Computed values

ordered Hf₀.₅Zr₀.₅Te₀.₅Se₀.₅ (space group Pm), SL with (m, n) = (1, 1) | MS-PBEl (remark: doubtful: it includes the strain energy of another functional's geometry) | formation energy per atom -0.95 eV per atom
Ti2Co3Ir3 (space group R-3m), 1 + 1 superlattice | SevenNet-l3i5 (machine-learned potential) | compression modulus 231 GPa
WC-type TaC (space group P-6m2) | rSCAN | formation energy per atom -0.31 eV per atom; vs measured: TaC (rock-salt, Fm-3m): formation enthalpy -144.8 kJ/mol (298 K)
AgAuZnGeTe₄ (space group I-4), SL with (m, n) = (1, 1) | optPBE-vdW | formation energy per atom -0.13 eV per atom
BaSr₂Mg (space group P4mm) | HSE06 hybrid DFT | Debye temperature from elastic wave velocities 160.7 K
tausonite (SrTiO₃) | r2SCAN meta-GGA (remark: doubtful: two programs disagree under PBEsol) | 589 nm reflectivity 18.96 % | k at 193 nm 0.822
UCo2Pt2Sn (space group Imm2), 1 + 1 superlattice | PET-OMat-S (machine-learned potential) | V/N 16.4 Å³/atom
chalcopyrite CuGaTe₂ | HSEsol | calculated bandgap energy 1.23 eV; vs measured: band gap 1.24 eV (chalcopyrite, direct)
CeAuSi (space group P63mc) | r2SCAN+SOC | magnetization M 0.33 μB/atom
CoPdMnNi (space group R-3m), SL with (m, n) = (2, 2) | SevenNet-l3i5 (machine-learned potential) | V/N 11.9 Å³/atom
ordered Y₃Zn₀.₅Cd₀.₅N (space group Pmma), SL with (m, n) = (2, 2) | PET-OMat-S (machine-learned potential) | formation energy per atom -0.79 eV per atom
ZrNbCN (space group Pmma) | HSE03+SOC | average DOS within approximately ±0.4 eV of the Fermi level 0.228 states/eV per atom
WV₂Re₂Al (space group Pm), SL with (m, n) = (2, 2) | r2SCAN+SOC | V/N 14.8 Å³/atom
Ag₂Au (space group P-3m1) | DFT-LDA | V/N 16.2 Å³/atom
Fe₆RuIr (space group P-6m2), SL with (m, n) = (1, 1) | DFT-LDA (remark: doubtful: it includes the strain energy of another functional's geometry) | formation energy per atom -0.13 eV per atom
ordered In₂Se₀.₅S₀.₅ (space group R-3m), SL with (m, n) = (2, 2) | HISS | V/N 26.3 Å³/atom
IrIn₄ (space group Fmmm) | DFT (PBEsol) | volumetric mass density 9.123 g cm⁻³ | average nearest-neighbor distance ⟨d_NN⟩ 2.721 Å | a 6.233 Å | b-axis length 6.251 Å | lattice parameter c 12.17 Å | mean In–neighbor distance (9 nearest neighbors) 3.141 Å
Sc4AuCuAgCd (space group R-3m), 2 + 2 superlattice | SevenNet-0 (machine-learned potential) | elastic stiffness c44 10.80 GPa | polycrystalline Poisson's ratio ν (Hill average) 0.435 | polycrystalline longitudinal sound velocity 3.724 km s⁻¹ | aggregate shear-wave velocity V_S 1.263 km s⁻¹ | Debye temperature from elastic wave velocities 157.6 K
UPS (space group P4/nmm) | HSE12s | calculated bandgap energy 0.00 eV; vs measured: band gap 0 eV (metallic, no gap)
Ti₂Ni₃ (space group I4/mmm) | EAM (force field) (remark: doubtful: it relaxed to a cell whose proportions differ from the given one's by over 8%) | G_H 40.34 GPa | modulus of elasticity (Hill average) 109.5 GPa | elastic stiffness c11 141.3 GPa | elastic stiffness c12 126.8 GPa | elastic stiffness c13 118.6 GPa | elastic stiffness c33 145.1 GPa
ZrTiGe (space group P4/nmm) | r2SCAN meta-GGA | formation energy per atom -0.82 eV per atom
ordered Hf₀.₅Ti₀.₅Ir (space group Pmma), SL with (m, n) = (2, 2) | r2SCAN meta-GGA | volumetric mass density 15.77 g cm⁻³ | average nearest-neighbor distance ⟨d_NN⟩ 2.716 Å | a 4.246 Å | b-axis length 3.576 Å | lattice parameter c 8.473 Å | mean Hf–neighbor distance (12 nearest neighbors) 2.881 Å
Y₂AuPb (space group P2₁/m) | DFT (PBEsol) | V/N 25.7 Å³/atom
CsCl-type RhIn (space group Pm-3m) | r2SCAN+rVV10 | average DOS within approximately ±0.4 eV of the Fermi level 0.486 states/eV per atom
ordered CaZn₀.₅Cd₀.₅P (space group P2/m), SL with (m, n) = (2, 2) | r2SCAN meta-GGA | median of the optical transition energies 3.649 eV
ZrTi₂NiSi₄ (space group Pm) | DFT-LDA (remark: doubtful: it includes the strain energy of another functional's geometry) | formation energy per atom -0.60 eV per atom
TiAlRu (space group Pmmm), SL with (m, n) = (1, 1) | rev-vdW-DF2 (remark: doubtful: it includes the strain energy of another functional's geometry) | formation energy per atom -0.51 eV per atom
ordered Mo₀.₅W₀.₅ (space group P4/nmm), SL with (m, n) = (2, 2) | r2SCAN meta-GGA | Debye temperature from elastic wave velocities 411.6 K
YNiPtB₂C (space group Cmmm), SL with (m, n) = (2, 2) | MACE-MPA-0 (machine-learned potential) | formation energy per atom -0.58 eV per atom
Mo₂Cu₃Ni₃ (space group P-6m2) | r2SCAN meta-GGA | average DOS within approximately ±0.4 eV of the Fermi level 1.103 states/eV per atom
CsRhS2 (space group R-3m) | DFT (PBEsol) | V/N 21.5 Å³/atom
Mg₄Ru₂CuAg (space group P4/mmm), SL with (m, n) = (1, 1) | WC | average DOS within approximately ±0.4 eV of the Fermi level 0.506 states/eV per atom